crystal	space group	system	method	remark	calculated band-gap energy [eV]	measured
TiO2-II	Pbcn	-2% biaxial strain in the (100) plane	GFN1-xTB (tight binding)	-	1.99	TiO2 (Pbcn): optical gap 3.18 eV (nanostructure, roughly, taken as an indirect gap, at an unstated temperature, by EELS and diffuse reflectance, on a nanocrystalline powder)
orthorhombic FeCoPtNi intermetallic	Pmmm	[010] axis strained uniaxially by +0.75%	RPBE	-	0.00	-
cubic ordered In0.75Ga0.25Bi	P-43m	-	PBEsol	-	0.00	-
LiAsF6	R-3	+1.6% biaxial strain in the (0001) plane	LDA	-	5.43	-
orthorhombic TiZrPbSrO6	Pmm2	-	HSE06	-	3.67	-
WMoSe2Te2	P3m1	+3% biaxial strain in the (0001) plane	rev-vdW-DF2	-	0.26	-
AlNO4	P3121	-	PW91	-	5.73	-
cubic ordered LaSe0.75S0.25	Pm-3m	-	PBE	-	0.00	-
GeCrTe3	-	sheet, +1.6% biaxial strain in its plane	PBEsol	-	0.40	-
hexagonal titanium tungsten germanide (TiWGe)	P-62m	under 12 GPa	r2SCAN	-	0.00	-
GaAlN2	P3m1	-2.4% biaxial strain in the (0001) plane	GW (G0W0@LDA)	-	4.27	-
Al3PAs2	Imm2	-	HSE06+D4	-	2.13	-
cubic trilithium bismuthide	-	-	HSE06@PBE	-	0.82	band gap 0.7 eV (thermal gap)
alpha-lithium metagallate	R-3m	under uniaxial strain of -1.5% in the [0001] direction, other dimensions fixed	PBE0@PBE	-	6.50	unstrained LiGaO2 (Pna21): band gap 5.6 eV (powder, optical band gap)
cubic HfMg4SiO8	F-43m	-	SCAN	-	5.18	-
Ge5Sn7	P3m1	-	HSEsol	doubtful: the step to a band edge, which was taken from another method's bands, may not hold here	0.22	-
half-Heusler PtHfGe	F-43m	-	HSE06	-	1.55	-
cubic sodium vanadium oxide (NaV2O4)	Fd-3m	-	LAK	-	0.00	-
ZnTe	F-43m	-	PBE0@PBE	-	2.60	band gap 2.26 eV (bulk)
hexagonal tin(II) oxide	P63mc	-	LDA	-	1.13	SnO (P4/nmm): band gap 0.7 eV
tetragonal ZnBaPF	P4/nmm	-	HSE06@PBE	-	1.19	-
FeSi-type RuGe	-	-1% equibiaxial strain in (111)	PBE	doubtful: the gap is so narrow that the bands may be crossed or inverted	0.11	unstrained RuGe (B20 cubic, P213): band gap 0.15 eV (ceramic, electrical resistivity)
orthorhombic Co4Pd intermetallic	Immm	-	vdW-DF2	-	0.00	-
Ge2SiC	P-6m2	at 1.5 GPa	HSEsol	-	0.00	-
CsLaTi2O6	P4/mmm	-	PBE	-	1.60	-
cobaltous chloride	-	two-dimensional (2D) nanosheet	PBE	doubtful	0.38	-
orthorhombic tin hafnium oxide (SnHfO4)	Pnc2	cell parameters taken from SnGeO4	LAK	-	4.99	-
RbNaH2O2	Pm	+3% biaxial strain in the (001) plane	r2SCAN	-	3.11	-
rhombohedral barium metatitanate	-	-1.5% equibiaxial strain in (0001)	GLLB-SC	-	4.55	unstrained BaTiO3 (perovskite, P4mm): band gap 3.3 eV (approximate)
Cd4S2SeTe	P3m1	-	PBE0	-	1.31	-
monoclinic ordered Mg0.25Zn0.75O	Cc	-	HSE06	-	3.08	Mg0.25Zn0.75O (alloy, P63mc): band gap 3.83 eV (film, optical absorption)
orthorhombic ordered In0.25Al0.75P0.5As0.5	Pmm2	[100] axis strained uniaxially by +1.6%	HSE06@PBE	-	1.93	-